Calculations on Sb$_{4}$AlP$_{4}$As (I-4m2) with DFT-HSE06 yield a V/N of 27 Å³ per atom. With SevenNet-l3i5 (machine-learned potential), we obtain for orthorhombic GdScO$_{3}$ (+1% [100] uniaxial strain) (remark: without LO-TO splitting) a top zone-centre optical mode of 628 cm^-1. As measured, unstrained GdScO3 (Pnma) has a highest zone-centre phonon of 669 cm⁻¹ (single crystal, polarized Raman scattering at room temperature). Calculations on HfTiTa$_{2}$Ge$_{2}$ (hafnium titanium tantalum germanide) (I4mm) with DFT-r2SCAN yield a V/N of 18 Å³ per atom. Calculations on the La-Lu-Zr-Ga compound LaLuZrGa$_{2}$ (I-4m2) (at a pressure of 2 GPa) with DFT-HSE06 yield a mean density of states in a window of roughly ±0.2 eV centred on E$_{F}$ of 0.828 states/eV per atom. Calculations on Zr5V (C2/m) with DFT-HSE06 (remark: without LO-TO splitting) yield a top zone-centre optical mode of 222 cm^-1. With PET-OMAD-S (machine-learned potential), we obtain for MgZr3N (Pm-3m) an E$_{f}$ of -0.8 eV atom⁻¹. Calculations on Mn$_{2}$N (manganese nitride) (Pnnm) with PET-OMat-S (machine-learned potential) yield a V/N of 10 Å³ per atom. With DFT (LDA), we obtain for CsKPdC$_{2}$ (cesium potassium palladium carbide) (P3m1) (remark: without LO-TO splitting) a top zone-centre optical mode of 1858 cm^-1. With TASK, we obtain for MgHg$_{3}$S$_{2}$Te$_{2}$ (Amm2) an electron band mass of 0.09 m₀. Calculations on Ir2O3 (R-3c) with SCAN+rVV10 yield an E$_{f}$ of -0.5 eV atom⁻¹. With DFT-PBEsol, we obtain for Sc2O3 (C2/m) (on the lattice of Ga2O3) (remark: doubtful: a control may not isolate what it is meant to, or may not be quite as described) a computed band-gap energy of 3.0 eV. When unstrained Sc2O3 (cubic, Ia-3) is measured, the band gap is 6.0 eV. With r2SCAN+D3(BJ)-ATM, we obtain for Ca$_{4}$Zn$_{3}$HgAs$_{4}$ (calcium zinc mercury arsenide) (P1) a V/N of 23 Å³ per atom.